{"formula": "Ga₂TeSe₄", "sg": "C2/m, monoclinic", "xc": "HSE06+D3", "volume per atom [Å³/atom]": 27}
{"formula": "Sr₂CuCrO₃S", "sg": "Pmmn, orthorhombic", "case": "90° magnetic spiral", "xc": "PBEsol", "maximum site-projected spin moment [μB]": 2.597, "relative energy (ferromagnetic start = 0) [meV per Cr atom]": -7.135}
{"formula": "Mn₂Rh₃Ge", "sg": "P6₃/mmc, hexagonal", "xc": "HSE12s", "remark": "not the ground state", "theoretical band-gap energy [eV]": 0.0}
{"formula": "cubic perovskite strontium ferrate(IV)", "sg": "Pm3̄m, cubic", "case": "(111)-plane biaxial strain: -1%", "xc": "optPBE-vdW", "DOS within ~0.2 eV of EF [states/eV per atom]": 0.239, "near-EF spin polarization [%]": -32.73, "maximum site-projected spin moment [μB]": 2.783, "experimental value": "SrFeO3 (Pm-3m): ordered moment = 2.96 μB (for Fe, at 2 K, by neutron diffraction, on a single crystal)"}
{"formula": "SbNbO4", "sg": "Cmc21", "xc": "HSE06", "theoretical minimum vertical band gap [eV]": 3.594, "experimental value": "SbNbO4 (Pna21): band gap = 3.1 eV (powder)"}
{"formula": "Ga₂Al₄P₃Sb₃", "sg": "P4̄m2, tetragonal", "case": "(001)-plane biaxial strain: -2.4%", "xc": "PBEsol+D3", "theoretical band-gap energy [eV]": 0.3}
{"formula": "Sc6Zn6SnPb2", "sg": "C2/m", "case": "at 9 GPa", "xc": "r2SCAN", "volume per atom [Å³/atom]": 18}
{"formula": "RuPt₃Ni₄Ge₄", "sg": "P3m1, trigonal", "xc": "r2SCAN", "remark": "doubtful: it relaxed to a cell whose proportions differ from the given one's by over 8%", "DOS within ~0.4 eV of EF [states/eV per atom]": 0.510}
{"formula": "ordered Mg₀.₄Hg₀.₆Se", "sg": "I4̄m2, tetragonal", "xc": "WC", "electron effective mass m* [m_0]": 0.05}
{"formula": "XeC₂O₄F₂", "sg": "C2/m, monoclinic", "case": "at 1.5 GPa", "xc": "PET-OMat-S+D3(BJ) (machine-learned potential)", "remark": "without LO-TO splitting", "ω_max(Γ) [cm-1]": 2355}
{"formula": "MnAl₂PbO₆", "sg": "R3, rhombohedral", "xc": "HISS", "remark": "not the ground state", "net magnetization [Bohr magnetons per atom]": 0.3}
{"formula": "MnRu₃", "sg": "Pmmn, orthorhombic", "xc": "TM", "DOS within ~0.2 eV of EF [states/eV per atom]": 0.925}
{"formula": "AgC₅N₆H₃", "sg": "P2₁/c, monoclinic", "case": "uniaxial [001] strain of +2.4%, laterally clamped", "xc": "PBEsol", "E(ε) − E(0) [meV/atom]": 0.931, "uniaxial stress (tension positive) [GPa]": 1.033}
{"formula": "Al₃PAsSb", "sg": "P3m1, trigonal", "case": "same cell size and shape as Ga₃PAsSb", "xc": "PBEsol", "remark": "doubtful: the gap is so narrow that the bands may be inverted", "electron effective mass m* [m_0]": 0.37}
{"formula": "CaSrZr2O6", "sg": "I-42m", "case": "at 4 GPa", "xc": "r2SCAN", "lattice parameter a [Å]": 5.655, "lattice constant c [Å]": 8.278, "crystal density [g/cm³]": 5.095, "average nearest-neighbor distance ⟨dNN⟩ [Å]": 2.164, "mean distance d_avg of the 6 nearest atoms from the Zr site [Å]": 2.076}
{"formula": "Gd₂Li₂In", "sg": "P4/mbm, tetragonal", "xc": "PBEsol", "remark": "without LO-TO splitting", "ω_max(Γ) [cm-1]": 402}
{"formula": "HgCd₆S₇", "sg": "R3m, rhombohedral", "xc": "PBEsol", "ΔHf [eV/atom]": -0.6}
{"formula": "C₅H₉NO₃S", "sg": "P1, triclinic", "case": "at 3 GPa", "xc": "PBEsol+D3(BJ)", "theoretical band-gap energy [eV]": 3.9}
{"formula": "Na₂ThP₂", "sg": "P3̄m1, trigonal", "xc": "PBEsol", "modulus of rigidity (Hill average) [GPa]": 31.28, "aggregate Young's modulus Y (VRH) [GPa]": 77.55, "C11 [GPa]": 109.2, "C12 [GPa]": 33.02, "C13 [GPa]": 30.01}
{"formula": "Rh₄Cu₂In₂BC", "sg": "I4/mmm, tetragonal", "case": "+4.5% shear deformation between [110] and [001]", "xc": "HSE06", "DOS within ~0.2 eV of EF [states/eV per atom]": 0.183, "E(ε) − E(0) [meV/atom]": 2.656, "shear component of the stress tensor [GPa]": 1.453}
{"formula": "MnCo2Al", "sg": "Fm-3m", "case": "+0.75% biaxial strain in the (001) plane", "xc": "PBEsol+SOC", "DOS within ~0.2 eV of EF [states/eV per atom]": 0.540, "maximum site-projected spin moment [μB]": 2.613, "magnitude of the largest atomic orbital magnetic moment [μB]": 0.015}
{"formula": "ScTlS2O8", "sg": "P-3m1", "xc": "PBEsol", "remark": "doubtful", "electron effective mass m* [m_0]": 1.09}
{"formula": "B₅NAs₄", "sg": "R3m, rhombohedral", "xc": "r²SCAN-L", "volume per atom [Å³/atom]": 12}
{"formula": "Ta₃Cr₅", "sg": "P4/mmm, tetragonal", "xc": "BEEF-vdW", "ΔHf [eV/atom]": 0.0}